Calculated properties

[DFT-PBEsol] CoNi3Si8 (Pm-3m, no. 221), Au_Ni defect, 1 out of 6: lattice constant a = 5.435 Å, mean distance from the doped site to its 8 nearest neighbours = 2.492 Å, change in volume per atom = 4.614 %
[DFT-r2SCAN] Hf2Zr2CN3 (R-3m, no. 166): lattice constant a = 3.241 Å, lattice constant c = 31.73 Å
[DFT-PBEsol] LiAg3 (I4/mmm), Ni substituting for Ag (site 1 of 2), 16.7% Ni: lattice constant a = 3.886 Å, lattice constant c = 7.960 Å, mean distance from the doped site to its 12 nearest neighbours = 2.756 Å, change in volume per atom = -5.969 %
[DFT-PBEsol] AlInGa2P4 (I-42m, no. 121), Cd_In defect, 1 out of 4: lattice constant a = 5.525 Å, lattice constant c = 11.18 Å, mean distance from the doped site to its 4 nearest neighbours = 2.519 Å, change in volume per atom = -0.296 %
[DFT-PBEsol] Zn2SSe (P3m1, no. 156): lattice constant a = 3.885 Å, lattice constant c = 25.46 Å
[r2SCAN+D3(BJ)] In4Se3S (Cm, no. 8): lattice constant a = 34.20 Å, lattice constant b = 3.986 Å, lattice constant c = 6.899 Å, density = 5.250 g/cm³, mean distance to the nearest neighbour = 2.600 Å, β of the conventional cell = 101.6 °
[DFT-PBE] Ta2WMo3 (Amm2): lattice constant a = 3.206 Å, lattice constant b = 4.589 Å, lattice constant c = 13.51 Å, density = 13.94 g/cm³, mean distance to the nearest neighbour = 2.733 Å, shortest distance between two atoms = 2.701 Å
[DFT-PBE] Sr2CuO3 (Immm, no. 71): lattice constant a = 3.552 Å, lattice constant b = 3.976 Å, lattice constant c = 12.71 Å; vs lab value: a = 3.496 Å (X-ray powder diffraction, on the paper's own axes)
[DFT-PBE] MgCdSTe (P3m1), Ag substituting for Cd, under +1% of biaxial strain in the (0001) plane (on the ordered crystal's own axes), 25% Ag: lattice constant a = 4.427 Å, lattice constant c = 7.088 Å, mean distance from the doped site to its 4 nearest neighbours = 2.684 Å, change in volume per atom = -0.028 %
[DFT-PBEsol] LaIrSi3 (I4mm, no. 107): lattice constant a = 4.256 Å, lattice constant c = 9.817 Å; vs lab value: a = 4.278, c = 9.831 Å (BaNiSn3 type, powder x-ray diffraction)
[DFT-PBE] HfTiBN (R3m), Se substituting for B, 25% Se: lattice constant a = 3.290 Å, lattice constant c = 15.98 Å, mean distance from the doped site to its 6 nearest neighbours = 2.487 Å, change in volume per atom = 6.597 %
[DFT-PBEsol] CaNiZnP2 (I-4m2): lattice constant a = 3.860 Å, lattice constant c = 10.37 Å
[DFT-PBEsol] B2NP (Cm, no. 8): lattice constant a = 15.03 Å, lattice constant b = 2.869 Å, lattice constant c = 4.776 Å
[rVV10] SnGeSe2 (Pmn21, no. 31), As_Se defect (next to 3 Ge), 1 out of 16: lattice constant a = 4.075 Å, lattice constant b = 11.58 Å, lattice constant c = 4.535 Å, mean distance from the doped site to its 3 nearest neighbours = 2.617 Å, change in volume per atom = -0.779 %
[DFT-PBE] CaAl2Si2 (P-3m1, no. 164), Zn_Al defect, 1 out of 12: lattice constant a = 4.149 Å, lattice constant c = 7.130 Å, mean distance from the doped site to its 4 nearest neighbours = 2.549 Å, change in volume per atom = -0.037 %
[DFT-PBEsol] Y3Cu2 (P63/m): lattice constant a = 7.491 Å, lattice constant c = 4.745 Å, density = 5.671 g/cm³, mean distance to the nearest neighbour = 2.759 Å, mean distance from Cu to its 2 nearest neighbours = 2.614 Å
[DFT-PBEsol] rock-salt LiCl (Fm-3m), Mg substituting for Li, 1 in 16: lattice constant a = 5.137 Å, mean distance from the doped site to its 6 nearest neighbours = 2.697 Å, change in volume per atom = 4.498 %
[DFT-PBEsol] YNbO4 (P21, no. 4): lattice constant a = 5.155 Å, lattice constant b = 5.167 Å, lattice constant c = 5.328 Å, density = 5.809 g/cm³, mean distance to the nearest neighbour = 2.007 Å, β of the conventional cell = 98.06 °; vs lab value: YNbO4 (β-fergusonite, C2/c): density 5.57 g/cm³ (calculated from cell)
[DFT-r2SCAN] ThNi2B2C (I4/mmm, no. 139): lattice constant a = 3.688 Å, lattice constant c = 10.11 Å; vs lab value: a = 3.7, c = 10.19 Å (polycrystal, powder X-ray diffraction)
[DFT-PBE] BaCu (P63/mmc, no. 194): lattice constant a = 4.470 Å, lattice constant c = 16.70 Å, density = 4.617 g/cm³, mean distance to the nearest neighbour = 2.951 Å, shortest distance between two atoms = 2.581 Å; vs lab value: a = 4.499, c = 16.25 Å
[DFT-r2SCAN] SiC (C2/m): lattice constant a = 10.14 Å, lattice constant b = 3.095 Å, lattice constant c = 5.588 Å, density = 3.076 g/cm³, mean distance to the nearest neighbour = 1.760 Å, β of the conventional cell = 99.28 °; vs lab value: SiC (2H, P63mc): density 3.214 g/cm³
[DFT-PBEsol] Mg3SSeTe (P3m1): lattice constant a = 4.236 Å, lattice constant c = 10.45 Å, density = 3.184 g/cm³, mean distance to the nearest neighbour = 2.545 Å, shortest distance between two atoms = 2.444 Å
[PBE+D3(BJ)] InGaSe2 (P-6m2, no. 187): lattice constant a = 3.900 Å, lattice constant c = 16.30 Å
[DFT-PBE] willemite-II Si3N4, C_N defect, doped with 6.25% carbon: lattice constant a = 6.534 Å, mean distance from the doped site to its 3 nearest neighbours = 1.834 Å, change in volume per atom = 1.197 %
[DFT-PBEsol] LaAuIn (P-62m, no. 189), Cu_Au defect (next to 6 In and 3 La), 1 out of 9: lattice constant a = 7.711 Å, lattice constant c = 4.246 Å, mean distance from the doped site to its 9 nearest neighbours = 2.917 Å, change in volume per atom = -0.751 %
[DFT-PBEsol] Al2CO (P-6m2), Ti substituting for Al (next to 3 C and 2 O), 1 in 16: lattice constant a = 3.479 Å, lattice constant c = 4.080 Å, mean distance from the doped site to its 5 nearest neighbours = 2.059 Å, change in volume per atom = 1.104 %
[DFT-PBEsol] TaNb2MoAs8 (Cm, no. 8), Al_As defect (next to 3 Nb and 2 Ta), doped with 6.25% aluminum: lattice constant a = 13.60 Å, lattice constant b = 3.324 Å, lattice constant c = 9.336 Å, mean distance from the doped site to its 5 nearest neighbours = 2.800 Å, change in volume per atom = 0.094 %
[DFT-PBEsol] AlBN2 (Cm, no. 8): lattice constant a = 5.652 Å, lattice constant b = 2.714 Å, lattice constant c = 4.832 Å, density = 3.035 g/cm³, mean distance to the nearest neighbour = 1.587 Å, β of the conventional cell = 103.7 °
[DFT-PBEsol] Nb3In (Pm-3n, no. 223): lattice constant a = 5.257 Å; vs lab value: a = 5.303 Å (experimental column of Table I)
[DFT-r2SCAN] MgHg2STe2 (P3m1, no. 156), Sb_Mg defect, 1 out of 4: lattice constant a = 4.570 Å, lattice constant c = 10.82 Å, mean distance from the doped site to its nearest neighbour = 2.504 Å, change in volume per atom = 3.680 %
[DFT-PBEsol] Ga3PAsSb (P3m1): lattice constant a = 4.057 Å, lattice constant c = 9.964 Å, density = 5.107 g/cm³, mean distance to the nearest neighbour = 2.434 Å, shortest distance between two atoms = 2.364 Å
[DFT-PBE] TiNiCuZn (P4mm): lattice constant a = 3.050 Å, lattice constant c = 5.811 Å